DFT results

As measured, Mg0.2Zn0.8O (alloy, Fm-3m) has a smallest direct gap of 4.73 eV (film, abstract says band gap). According to HSE06@PBE, ordered Mg₀.₂Zn₀.₈O (space group P3m1, trigonal) (ordering with P3m1 symmetry, 10% of pairs unlike) has a computed smallest direct gap of 2.720 eV. When unstrained HfSiO4 (I41/amd) is measured, the static permittivity is 9.71 (powder, LCR meter at 1 MHz). According to PBEsol, zircon-type HfSiO₄ (+3% shear deformation between [110] and [001]) has a static dielectric constant of 12. According to r2SCAN, rock-salt SrSe (space group Fm-3m) has a hole mass (harmonic mean over directions) of 0.472 m_e. At the PBEsol level, Hf2RuNi (space group P4/mmm) shows a density of states within about 0.2 eV of the Fermi level of 0.694 states/eV per atom. According to PBEsol, MoTiN₂ (space group P-3m1, trigonal) has a mean Fermi velocity of 3.509 10⁵ m/s. At the PET-OMat-S (machine-learned potential) level, Zn₂Hg₂S₃Se (space group P3m1, trigonal) ((11-20) plane strained biaxially by +1.2%) shows an energy relative to the unstrained cell of 2.036 meV/atom and a mean in-plane stress, positive in tension of 1.105 GPa. In experiments on unstrained NbKO3 (P4mm), the volume is 12.98 Å³/atom (diffraction). At the PBEsol level, cubic NbKO₃ (ε_[111] = -1.2%, uniaxial) shows a volume of 13 Å³ per atom. At the PBEsol level, InB₃Sb₄ (space group P-43m, cubic) shows a density of 6.095 g/cm³, a mean distance to the nearest neighbour of 2.384 Å, a lattice constant a of 5.570 Å and a mean distance from the Sb site to its 3 nearest neighbours of 2.350 Å. According to MACE-MPA-0 (machine-learned potential), MoW₂Si₆ (space group C222, orthorhombic) (+4.5% shear deformation between [001] and [010]) has an energy relative to the unstrained cell of 15.85 meV/atom and a shear stress of 8.243 GPa. At the r2SCAN level, perovskite ScGdO₃ shows a hole mass (harmonic mean over directions) of 1.022 m_e and a largest spin moment on one atom of 6.754 μB. According to PBE, NiFeB₂ (space group Amm2, orthorhombic) has a density of states within about 0.2 eV of the Fermi level of 0.391 states/eV per atom, a mean Fermi velocity of 3.453 10⁵ m/s, a spin polarisation near the Fermi level of 10.02 % and a largest spin moment on one atom of 1.195 μB. At the r²SCAN+rVV10 level, MoWSe₂Te₂ (space group P-6m2, hexagonal) (remark: doubtful: it includes the strain energy of another functional's geometry) shows a formation energy of -0.4 eV per atom. Experimentally, BiNiSc (F-43m) has a = 6.182 Å (powder XRD). According to PBEsol, half-Heusler BiNiSc (space group F-43m, cubic) has a density of 8.855 g/cm³, a mean distance to the nearest neighbour of 2.670 Å, a lattice constant a of 6.167 Å and a mean distance from the Bi site to its 4 nearest neighbours of 2.670 Å. According to LAK, CoFeB (space group Cm, monoclinic) (ε_[010] = +1.6%, uniaxial) has a density of states within about 0.4 eV of the Fermi level of 0.471 states/eV per atom, a spin polarisation near the Fermi level of -51.75 % and a largest spin moment on one atom of 2.646 μB. At the r2SCAN level, In₃Ga₂ScN₆ (space group C2/m, monoclinic) shows a lattice constant a of 5.499 Å, a lattice constant b of 9.564 Å, a lattice constant c of 5.517 Å, a density of 7.425 g/cm³, a mean distance to the nearest neighbour of 2.196 Å and a β of the conventional cell of 109.1 °. At the SevenNet-0 (machine-learned potential) level, Sn₂Ba₃O₇ (space group I4/mmm, tetragonal) shows a volume of 16 Å³ per atom.